Calculated properties

At the HSE06 level, Ba2CuInO3S (P4/nmm) shows an onset of the high-absorption region (α ≥ 10/μm) of 3.841 eV, a reflectance at 589 nm of 15.08 %, an optical constant n at 589 nm of 2.266, an optical constant k at λ = 589 nm of 0.077, an optical constant n at 193 nm of 2.334 and an optical constant k at λ = 193 nm of 0.688.

At the HSE06 level, scheelite-type SrZnF$_{4}$ ((100) plane strained biaxially by +1%) shows an onset of the high-absorption region (α ≥ 10/μm) of 8.417 eV, a reflectance at 589 nm of 3.161 %, an optical constant n at 589 nm of 1.433, an optical constant k at λ = 589 nm of 0.000, an optical constant n at 193 nm of 1.520 and an optical constant k at λ = 193 nm of 0.000. Experimentally, unstrained SrZnF4 (I41/a) has a refractive index of 1.455 (at 589 nm).

According to HSE06, Ga2SSe2 (I41md) (at 2 GPa) has an onset of the high-absorption region (α ≥ 10/μm) of 4.085 eV, a reflectance at 589 nm of 17.03 %, an optical constant n at 589 nm of 2.406, an optical constant k at λ = 589 nm of 0.000, an optical constant n at 193 nm of 2.708 and an optical constant k at λ = 193 nm of 1.611.

According to r²SCAN+D3(BJ), auric chloride (AuCl$_{3}$) (P2$_{1}$/c, monoclinic) has an onset of the high-absorption region (α ≥ 10/μm) of 1.884 eV, a reflectance at 589 nm of 28.43 %, an optical constant n at 589 nm of 2.879, an optical constant k at λ = 589 nm of 1.022, an optical constant n at 193 nm of 1.755 and an optical constant k at λ = 193 nm of 0.490.

According to evGW@r²SCAN, andalusite (Al$_{2}$SiO$_{5}$) has an onset of the high-absorption region (α ≥ 10/μm) of 10.13 eV, a reflectance at 589 nm of 4.424 %, an optical constant n at 589 nm of 1.533, an optical constant k at λ = 589 nm of 0.000, an optical constant n at 193 nm of 1.608 and an optical constant k at λ = 193 nm of 0.000. As measured, it has a refractive index of 1.638 (andalusite, single crystal, at 589 nm, mean of principal indices).

At the r2SCAN level, PbGe$_{3}$Te$_{4}$ (Pm, monoclinic) (remark: doubtful: the cells may differ in a second way, such as a distortion that only some of them made, so their differences needn't come from the stated change) shows an onset of the high-absorption region (α ≥ 10/μm) of 1.130 eV, a reflectance at 589 nm of 56.09 %, an optical constant n at 589 nm of 5.152, an optical constant k at λ = 589 nm of 3.014, an optical constant n at 193 nm of 0.811 and an optical constant k at λ = 193 nm of 1.921.

At the r²SCAN+rVV10 level, cubic perovskite lead metastannate (Pm-3m, cubic) shows an onset of the high-absorption region (α ≥ 10/μm) of 3.900 eV, a reflectance at 589 nm of 17.38 %, an optical constant n at 589 nm of 2.430, an optical constant k at λ = 589 nm of 0.000, an optical constant n at 193 nm of 2.127 and an optical constant k at λ = 193 nm of 1.851.

At the GW (G₀W₀@HSE06) level, strontium titanium oxide (SrTiO$_{3}$) (Imma, orthorhombic) shows an onset of the high-absorption region (α ≥ 10/μm) of 4.222 eV, a reflectance at 589 nm of 15.12 %, an optical constant n at 589 nm of 2.273, an optical constant k at λ = 589 nm of 0.000, an optical constant n at 193 nm of 1.933 and an optical constant k at λ = 193 nm of 1.547. Experiment gives SrTiO3 (Pm-3m) a refractive index of 2.402 (at 600 nm, minimum deviation in a prism).